Simulation summary

- LiNbO3-type ZnTiO3 in R3c, -3% uniaxial strain along [0001]: r²SCAN (remark: without LO-TO splitting) maximum zone-center phonon frequency (no LO-TO splitting) 789 cm^-1
- wurtzite ZnTe in P63mc, +3% biaxial strain in the (11-20) plane, other dimensions held: HSE computed band gap E$_g$ 1.77 eV [lab value: ZnTe (P63mc): band gap = 2.3 eV (nanostructure, micro-photoluminescence of single nanowires at room temperature)]
- β-PbO in Pbcm, +0.5% biaxial strain in the (100) plane: DFT-LDA average volume per atom 18.3 A^3/atom [lab value: unstrained PbO (Pbcm): volume = 19.30 Å³/atom (diffraction)]
- Al$_3$InP$_2$As$_2$ in R3m, (0001) plane strained biaxially by -1%: r2SCAN+D3(BJ)-ATM one-third of the trace of the high-frequency dielectric tensor 8.250, direction-averaged n(0) 2.872, signed birefringence (n$_ε$ − n$_ω$) 0.049
- SrInGeH in P3m1, on the lattice of SrInSnH: GW (G₀W₀@HSE06) computed band gap E$_g$ 0.56 eV
- CsInI2 in #166: PET-MAD-S 1.6 (machine-learned potential) average volume per atom 49.5 A^3/atom
- GaPt$_2$Sc$_3$ in P4/mmm: HSE D(E) averaged from about 0.2 eV below to about 0.2 eV above E$_F$ 0.343 states/eV per atom, Hill-averaged shear modulus G$_H$ 52.85 GPa, Hill-averaged Young's modulus 138.6 GPa, C11 173.3 GPa, C12 129.1 GPa, C13 76.90 GPa
- PbPdF$_6$ in R$\bar{3}$, under biaxial strain of +2% in the (0001) plane, other dimensions fixed: PET-MAD-S 1.6+D3(BJ) (machine-learned potential) energy difference ΔE with respect to the unstrained lattice 2.055 meV atom⁻¹, average of the two in-plane principal stresses (tension taken as positive) 0.983 GPa
- Ga$_2$In$_3$As$_5$ in R3m, (0001) plane strained biaxially by -1.5%: N12 average volume per atom 25.3 A^3/atom
- gallium dibromide in C2/m: PBEsol+D4 (remark: doubtful: it relaxed to a cell whose proportions differ from the given one's by over 8%) lowest zone-center optical phonon frequency (negative if imaginary) 29.10 cm^-1
- Fe$_2$MnGd$_2$ in Immm, at p = 7.5 GPa: v2-sregTM magnetization M 2.62 μB/atom
- zirconium germanate in I4$_1$/a, (001) plane strained biaxially by +1.5%: HSE strain along the (001) plane normal -1.264 %